We ran PBEsol on In2BP3 in I-4m2, #119 (-1% biaxial strain in the (001) plane) and found that its V/N is 19.8 A^3/atom. We ran PBEsol on w-BN in P63mc, #186 (+1.12% shear strain between [1-100] and [11-20]) and found that its elastic strain energy is 0.930 meV/atom and its shear stress τ is 4.530 GPa. We ran LDA on ZrPt2S2Te4 in P3m1, #156 (+2.25% biaxial strain in the (0001) plane) and found that its theoretical E_gap is 0.00 eV. When Ti3RuCN in Imm2, #44 is calculated with LDA, the density of states within about 0.2 eV of the Fermi energy is 0.746 states/eV per atom. We ran PBEsol on CoFe2Cu2 in P2/m, #10 and found that its E_f is 0.14 eV atom⁻¹. When Ba2Cu3AgO4 in C2/m (+2% uniaxial strain along [010]) is calculated with PBEsol, the theoretical E_gap is 1.37 eV. When Mn3Pt in P63/mmc (on the lattice of Mn3Pb) is calculated with r2SCAN, the average nearest-neighbor distance ⟨d_NN⟩ is 2.871 Å and the average Pt-site bond length (12 nearest neighbors) is 2.936 Å. We ran LDA on Cd2Zn2SeS3 in C2 and found that its CBM effective mass is 0.11 m_0. When As2Se3 in C2/m, #12 (-1.5% uniaxial strain along [100]) is calculated with PET-OMat-S+D3(BJ) (machine-learned potential), the V/N is 23.0 A^3/atom. When unstrained As2Se3 (C2/m) is measured, the volume is 23.13 Å³/atom (diffraction). When Fe in Fm-3m, #225 is calculated with r2SCAN (remark: doubtful), the V/N is 9.9 A^3/atom. In experiments on it, the volume is 11.58 Å³/atom (diffraction). We ran PBEsol on FrCs2I2Br in Cm and found that its frequency of the lowest Γ-point optical mode (negative values denote imaginary frequencies) is 21.82 cm^-1, its average high-frequency dielectric constant is 2.851 and its mean long-wavelength refractive index is 1.688. We ran HSE06 on MgIn3O in Pm-3m, #221 (on the lattice of MgY3O) and found that its density of states within about 0.2 eV of the Fermi energy is 0.316 states/eV per atom. When NbV2Zn3 in C2/m (on the lattice of NbV2Al3) is calculated with PBEsol (remark: without LO-TO splitting), the highest-frequency Γ mode without LO–TO splitting is 249 cm^-1. We ran HISS on BaScSi in P4/nmm, #129 and found that its V/N is 29.0 A^3/atom. When BePbS2 in C2/m, #12 is calculated with r2SCANh, the theoretical minimum direct energy gap is 1.829 eV. When Ta2TiWC2 in P3m1, #156 is calculated with PBEsol+DMFT, the theoretical E_gap is 0.00 eV.